Simulation summary

[PET-MAD-S 1.6 (machine-learned potential)] In2GaAlP4 (P3m1), 4 GPa (remark: without LO-TO splitting): top optical phonon = 464 cm-1
[DFT (PBEsol)] CuInTe2 (R3m) (remark: without LO-TO splitting): top optical phonon = 188 cm-1
[rev-vdW-DF2] antifluorite Li2Te, -1.5% biaxial strain parallel to (001), zero out-of-plane strain (remark: without LO-TO splitting): top optical phonon = 329 cm-1
[HSE06 hybrid DFT] Sr3SSe2 (P-3m1), [1-100] axis strained uniaxially by -0.5% (remark: without LO-TO splitting): top optical phonon = 235 cm-1
[r2SCAN meta-GGA] AlBN2 (P-4m2), +1.5% biaxial strain in the (110) plane (remark: without LO-TO splitting): top optical phonon = 939 cm-1
[r2SCAN meta-GGA] Sc3AlSi2 (Immm), sheared by +2.25% between the [100] and [010] axes (remark: without LO-TO splitting): top optical phonon = 382 cm-1
[r2SCAN meta-GGA] Bi2Te2SeS (P-1) (remark: without LO-TO splitting): top optical phonon = 281 cm-1
[DFT-LDA] CuAl (Pm-3m) (remark: without LO-TO splitting): top optical phonon = 258 cm-1
[DFT (PBEsol)] CuGaSTe (I212121) (remark: without LO-TO splitting): top optical phonon = 296 cm-1
[r2SCAN meta-GGA] Ni5SiAs (P4/mmm), +1% uniaxial strain along [001], other dimensions held (remark: without LO-TO splitting): top optical phonon = 322 cm-1
[DFT (PBEsol)] HfAuLi2 (F-43m), fixed HfAuZn2 cell (remark: without LO-TO splitting): top optical phonon = 402 cm-1
[SG4] BaSrZn2Si2 (P-3m1) (remark: without LO-TO splitting): top optical phonon = 284 cm-1
[r2SCAN meta-GGA] CoMn (Pm-3m) (remark: without LO-TO splitting): top optical phonon = 279 cm-1
[r2SCAN+D3(BJ)] ZrTeS4 (P2/m) (remark: without LO-TO splitting): top optical phonon = 319 cm-1
[DFT (PBEsol)] Cs2RbTlCl4 (I4/mmm), uniaxial strain ∥ [001]: +2%, transverse dimensions constant (remark: without LO-TO splitting): top optical phonon = 134 cm-1
[PET-OMAD-S+D3(BJ) (machine-learned potential)] Cd5S3Te2 (I-4m2), -2.25% uniaxial strain along [001] (remark: without LO-TO splitting): top optical phonon = 289 cm-1
[r2SCAN meta-GGA] Te (P3121), 0.5 GPa (remark: without LO-TO splitting): top optical phonon = 140 cm-1; vs expt.: Te (P3221) at ambient pressure: highest zone-centre phonon 141 cm⁻¹ (Raman at room temperature)
[HSEsol] Ir4Ni2AlIn5 (I4/mmm) (remark: without LO-TO splitting): top optical phonon = 288 cm-1
[r2SCAN meta-GGA] BaNiZnCl6 (P312) (remark: without LO-TO splitting): top optical phonon = 274 cm-1
[PET-OMat-S (machine-learned potential)] MgPb5SSe5 (P2/m) (remark: without LO-TO splitting): top optical phonon = 198 cm-1
[r2SCAN meta-GGA] WAlO4 (C2/m), +0.5% isotropic strain within the (010) plane (remark: without LO-TO splitting): top optical phonon = 883 cm-1
[MACE-MPA-0 (machine-learned potential)] Ti3Ir2NiAl3 (P-62m), +3% biaxial strain in the (0001) plane (remark: without LO-TO splitting): top optical phonon = 275 cm-1
[SevenNet-0 (machine-learned potential)] Ag2SiTeO6 (R3) (remark: without LO-TO splitting): top optical phonon = 654 cm-1
[N12] CsRb2Cl3 (P-3m1) (remark: without LO-TO splitting): top optical phonon = 152 cm-1
[SevenNet-l3i5 (machine-learned potential)] Ir4Ga3Ge (P4/mmm), fixed Co4Ga3Ge cell (remark: without LO-TO splitting): top optical phonon = 277 cm-1
[r2SCAN+D3(BJ)] TiPt2S3Se3 (P3m1), -4.5% biaxial strain parallel to (0001), zero out-of-plane strain (remark: without LO-TO splitting): top optical phonon = 382 cm-1
[r2SCAN meta-GGA] NaLi2MoF6 (R-3) (remark: without LO-TO splitting): top optical phonon = 533 cm-1
[DFT (PBEsol)] CaSc2ZrO6 (R3), +1.2% shear strain between [11-20] and [0001] (remark: without LO-TO splitting): top optical phonon = 651 cm-1
[HSE06+D3(BJ)] TiSnS2Te2 (P3m1), fixed ZrSnS2Te2 cell (remark: without LO-TO splitting): top optical phonon = 317 cm-1
[DFT (PBEsol)] TiNbCu3Al3 (P4mm) (remark: without LO-TO splitting): top optical phonon = 346 cm-1
[MACE-MPA-0 (machine-learned potential)] CsNaCdO2 (C2/m) (remark: without LO-TO splitting): top optical phonon = 425 cm-1
[r2SCAN meta-GGA] PbGe9 (I-4m2) (remark: without LO-TO splitting): top optical phonon = 279 cm-1